First-principles data

Within HSE06 hybrid DFT, ordered AlP0.5As0.5 in P3m1 is found to have a computed lowest direct bandgap of 2.733 eV.

The (0 0 1) surface of ordered Ge0.5Si0.5O2 in P-421m (t_film = 16.7 Å) was studied in HSE06@PBE, where its computed lowest direct bandgap equals 2.769 eV.

Within HSE06 hybrid DFT, the (0 0 1) surface of diamond-cubic Ge (10.1 Å layer with hydrogen surface passivation) is found to have a computed lowest direct bandgap of 1.809 eV.

A sheet of Ge4S2SeTe in Pm (2 ML) was studied in DFT-LDA, where its computed lowest direct bandgap equals 0.444 eV.

PbGeS3 in P21/c was studied in DFT-LDA, where its computed lowest direct bandgap equals 1.713 eV. Experiment gives PbGeS3 (P21/c) a band gap of 2.4 eV (monoclinic).

Within DFT (PBEsol), the (0 1 0) surface of ordered Sn0.5Si0.5O2 in Cmmm (t_film = 6.4 Å) is found to have a computed lowest direct bandgap of 1.708 eV.

Within DFT (PBEsol), alpha-YbH2 (remark: 4f levels left out) is found to have a computed lowest direct bandgap of 3.744 eV.

The (11-20) surface of lanthanum aluminum hydride LaAlH6 in R-3m (t_film = 16.1 Å) was studied in HSE06@PBE, where its computed lowest direct bandgap equals 3.790 eV.

The (1 0 0) surface of ordered ZnSe0.8Te0.2 in I-4m2 (t_film = 6.1 Å) was studied in BLYP+D3(BJ), where its computed lowest direct bandgap equals 1.651 eV.

ordered Ga0.5Al0.5N in P3m1 was studied in DFT-LDA, where its computed lowest direct bandgap equals 2.709 eV.

The (0 0 1) surface of anatase-type ZrO2 in I41/amd (t_film = 10.7 Å) was studied in HSE06@PBE, where its computed lowest direct bandgap equals 5.306 eV. Experiment gives bulk ZrO2 (monoclinic, P21/c) a smallest direct gap of 5.3 eV (electron energy loss spectroscopy).

ordered GaSe0.5S0.5 in P3m1 was studied in HSE06@PBE, where its computed lowest direct bandgap equals 1.936 eV.

Within r²SCAN+D3(BJ), the (100) surface of SiC in C2/m (10.0 Å film) is found to have a computed lowest direct bandgap of 1.441 eV. In the lab, bulk SiC (3C, F-43m) shows a smallest direct gap of 6.0 eV (298 K).

A sheet of ordered Al0.25In0.75Se in P1 (thickness 1 layer) was studied in rVV10, where its computed lowest direct bandgap equals 1.788 eV.

Within AM05, the (11-20) surface of Ca2SbBr in P-6m2 (t_film = 7.9 Å) is found to have a computed lowest direct bandgap of 1.609 eV.

The (1 0 0) surface of GaIn2PAs2 in Imm2 (t_film = 6.3 Å) was studied in DFT (PBE), where its computed lowest direct bandgap equals 0.958 eV.

Within HSE06@PBE, the (11-20) surface of wurtzite AlP (t_film = 3.9 Å) is found to have a computed lowest direct bandgap of 3.213 eV. In the lab, bulk AlP (F-43m) shows a smallest direct gap of 3.6 eV (298 K).

Within HSE06@PBE, ferroelectric NbLiO3 in R3c is found to have a computed lowest direct bandgap of 5.495 eV. When it is measured, the smallest direct gap is 3.8 eV (single crystal, optical absorption).

Within HSE06 hybrid DFT, the indium selenide InSe in R3m is found to have a computed lowest direct bandgap of 1.056 eV. In the lab, it shows a smallest direct gap of 1.35 eV (rhombohedral).

Within HSE06@PBE, a sheet of As2S3 in P-1 (2 layers) is found to have a computed lowest direct bandgap of 2.926 eV. Measurements on bulk As2S3 (phase not stated) find a smallest direct gap of 2.9 eV (single crystal, 10 K, strong direct-transition edge, optical absorption).

Within HSE06@PBE, the (0 0 1) surface of sodium tin sulfide Na4SnS4 in P-421c (t_film = 13.9 Å) is found to have a computed lowest direct bandgap of 3.110 eV.

Within r2SCAN meta-GGA, the (010) surface of AlBN2 in Cm (5.3 Å film) is found to have a computed lowest direct bandgap of 2.494 eV.

A (001) film of calcium molybdenum oxide CaMoO4 (around 8 angstroms thick, outermost oxygen swapped out for selenium) was studied in HSE06@PBE, where its computed lowest direct bandgap equals 2.079 eV.

Within HSE06@PBE, the (0 0 1) surface of diamond cubic Si (10.9 Å layer with hydrogen surface passivation) is found to have a computed lowest direct bandgap of 1.818 eV. Measurements on bulk Si (Fd-3m) find a smallest direct gap of 3.4 eV (300 K).